Sn2SiGeO8 (Immm) was studied in LDA, where its volume per atom equals 10.1 Å^3/atom.
In₄S₂SeTe (P3m1) was studied in PBE+D3(BJ), where its volume per atom equals 29.1 Å^3/atom.
Li2TaNbO6 (R3) was studied in PET-MAD-S 1.6 (machine-learned potential), where its volume per atom equals 10.5 Å^3/atom.
Au₂Ti (I4/mmm) was studied in MACE-MPA-0 (machine-learned potential), where its volume per atom equals 17.2 Å^3/atom. In the lab, it shows a volume of 16.74 Å³/atom (diffraction).
Within MACE-MPA-0 (machine-learned potential), C₂IY₃ (P3̄m1) is found to have a volume per atom of 21.5 Å^3/atom.
Within SevenNet-0 (machine-learned potential), AlGa₃N₄ (Cm) is found to have a volume per atom of 11.4 Å^3/atom.
Within GGA-PBEsol, Al₂N₅Ti₃ (C2/m) is found to have a volume per atom of 8.9 Å^3/atom.
ilmenite-type O₃SnZn (R3̄) was studied in MACE-MPA-0 (machine-learned potential), where its volume per atom equals 11.9 Å^3/atom.
AsGePZn (I2₁2₁2₁) was studied in BLYP, where its volume per atom equals 23.8 Å^3/atom.
MnP (Pnma) was studied in GGA-PBEsol, where its volume per atom equals 11.4 Å^3/atom. Experiment gives it a volume of 12.34 Å³/atom (diffraction).
Al₂GaSb₃ (Imm2) was studied in r²SCAN, where its volume per atom equals 29.3 Å^3/atom.
Within GGA-PBEsol, antifluorite GeMg₂ is found to have a volume per atom of 21.5 Å^3/atom.
Al₂In₃N₆Sc (P2/m) was studied in r²SCAN, where its volume per atom equals 11.1 Å^3/atom.
Within GGA-PBEsol, K2AgInCl6 (Fm-3m) is found to have a volume per atom of 27.0 Å^3/atom.
K4I3Cl (Im-3m) was studied in PET-OMat-S (machine-learned potential), where its volume per atom equals 38.3 Å^3/atom.
Within WC, Si7C (P-43m) is found to have a volume per atom of 17.4 Å^3/atom.
Mo2SeTe3 (P21/m) was studied in rev-vdW-DF2, where its volume per atom equals 24.5 Å^3/atom.
Within r²SCAN, Ga₂InP₃ (Cmc2₁) is found to have a volume per atom of 22.0 Å^3/atom.
NiAs-type NiBi (P63/mmc) was studied in GGA-PBEsol, where its volume per atom equals 18.9 Å^3/atom.
Within PBE+D3(BJ), CdZnS2 (R3m) is found to have a volume per atom of 22.6 Å^3/atom.
Co₂FeNi₃ (P4mm) was studied in EAM (force field), where its volume per atom equals 11.1 Å^3/atom.
Au₅Ba (P6/mmm) was studied in PET-OMAD-S (machine-learned potential), where its volume per atom equals 22.3 Å^3/atom. In experiments on it, the volume is 21.23 Å³/atom (diffraction).
N₄Nb₃Ta (C2) was studied in AM05, where its volume per atom equals 10.7 Å^3/atom.
Within GGA-PBEsol, NbRu₂Ta (P4/mmm) is found to have a volume per atom of 15.5 Å^3/atom.